First-principles data

Mg3La3Pt2Pd (P-62m) by PBEsol => formation energy per atom -0.79 eV/atom
NbMoB2 (Amm2, #38) by HSE06 (remark: doubtful: it includes the strain energy of another functional's geometry) => formation energy per atom -0.75 eV/atom
InPd4BiSb2 (Cm, #8), Cm site ordering by PET-OMat-S (machine-learned potential) => formation energy per atom -0.40 eV/atom
Hf2AuAl (I4/mmm, #139) by LDA => formation energy per atom -0.48 eV/atom
HfZrSnO6 (P3m1, #156) by MACE-MPA-0 (machine-learned potential) => formation energy per atom -2.90 eV/atom
V5Zn2Al (I4/mmm) by LDA (remark: doubtful: it includes the strain energy of another functional's geometry) => formation energy per atom -0.05 eV/atom
Nb2Ni7 (C2/m, #12) by MACE-MPA-0 (machine-learned potential) => formation energy per atom -0.24 eV/atom
SnZnO2 (P2_1/m, #11) by rev-vdW-DF2 => formation energy per atom -1.34 eV/atom
Sn7S6Se (R-3) by r²SCAN => formation energy per atom -0.40 eV/atom
Ba2CPNIBr (Pm, #6) by vdW-DF-C09 (remark: doubtful: it includes the strain energy of another functional's geometry) => formation energy per atom -1.44 eV/atom
Al7PAs2Sb4 (R3m) by MS1 (remark: doubtful: it includes the strain energy of another functional's geometry) => formation energy per atom -0.36 eV/atom
MoCu3 (Pm-3n, #223) by mBEEF (remark: doubtful: it includes the strain energy of another functional's geometry) => formation energy per atom 0.52 eV/atom
Fe2CoPt3 (P2/m, #10) by LDA => formation energy per atom -0.12 eV/atom
La3Rh4Ge4 (Immm, #71) by BEEF-vdW => formation energy per atom -0.91 eV/atom
GaAl3N3As (P3m1) by r²SCAN => formation energy per atom -0.84 eV/atom
TaW2Al5 (P4/mmm, #123) by PET-MAD-S 1.6 (machine-learned potential) => formation energy per atom -0.10 eV/atom
WCuAl (Imma, #74) by r²SCAN => formation energy per atom -0.13 eV/atom
Si5CSn4 (R3m, #160) by PET-OMAD-S (machine-learned potential) => formation energy per atom 0.36 eV/atom
HfFeSi (P4/nmm, #129) by optB88-vdW (remark: doubtful: it includes the strain energy of another functional's geometry) => formation energy per atom -0.66 eV/atom
Ba2IrC6 (Fm-3m, #225) by RPA@r²SCAN => formation energy per atom 1.49 eV/atom
MgCu2GeTe4 (Amm2, #38) by r²SCAN => formation energy per atom -0.29 eV/atom
Zn3SSe2 (P3m1, #156) by r²SCAN => formation energy per atom -0.88 eV/atom
Ni3AuSn2Sb (Cm, #8) by TM (remark: doubtful: it includes the strain energy of another functional's geometry) => formation energy per atom -0.24 eV/atom
TiCo (Pnma, #62) by r²SCAN => formation energy per atom -0.25 eV/atom; vs measured: TiCo (Pm-3m): formation enthalpy -82.6 kJ/mol (298 K, direct synthesis calorimetry)